Calculated properties

compound  symmetry  system  method  result  measured
orthorhombic KSCN  -  -  r²SCAN+rVV10  formation energy -0.54 eV per atom  formation enthalpy -200.16 kJ/mol (298 K)
Mn3Ni20P6  Fm-3m, No. 225  -  r²SCAN  elastic shear modulus 72 GPa; Young's modulus of elasticity 192 GPa  -
MAX-phase Hf2SnN  -  (10-13) slab  PBEsol  surface energy γ 1.55 J/m²  -
ZnTeF6  R-3  -  r²SCAN+rVV10  compression modulus 31 GPa  -
TlAl7Si16O40(O2)4  P1, No. 1  -  r²SCAN+rVV10  formation energy -2.78 eV per atom  -
NbSb7F40  P-1, No. 2  -  rev-vdW-DF2  ρ_calc 3.99 g/cm^3; energy above the lowest-energy combination of other phases 10 meV/atom  -
Y11PdF36  P1, No. 1  -  r²SCAN  magnetization M 0.00 μ_B/atom  -
Sm4O4Se3  Amm2, No. 38  -  r²SCAN+rVV10  average volume per atom 19.1 Å^3/atom  volume 19.02 Å³/atom (293 K, diffraction)
Li16Fe8B7CO32  C2  -  HSE06  ρ_calc 3.20 g/cm^3; energy above the lowest-energy combination of other phases 64 meV/atom  -
Mn3CoSi  P2_13, No. 198  (100) slab  r²SCAN  surface energy γ 1.96 J/m²  -
Bi23AlGe2O40  P1, No. 1  -  r²SCANh  magnetization M 0.00 μ_B/atom  -
Y3C  Immm, No. 71  -  r²SCAN+D4  Wulff shape elongation 1.06; flatness of the equilibrium crystal shape 1.09; fraction of the Wulff shape covered by the predominant {hkl} family 30 %; average surface energy γ_avg of the Wulff particle 1.02 J/m²; 5 nm particle formation energy -0.051 eV per atom; equilibrium morphology sphericity 0.91  -
NaYTe2  R-3m  -  HSE06  computed bandgap energy 1.86 eV  -
BiSb7(PO4)8  Cm, No. 8  -  rev-vdW-DF2  average volume per atom 13.7 Å^3/atom  -
ScSi3  Cmcm, No. 63  -  r²SCAN  formation energy -0.32 eV per atom  -
stannite Cu2ZnGeTe4  -  (111) slab  r²SCAN  surface energy γ 0.41 J/m²  -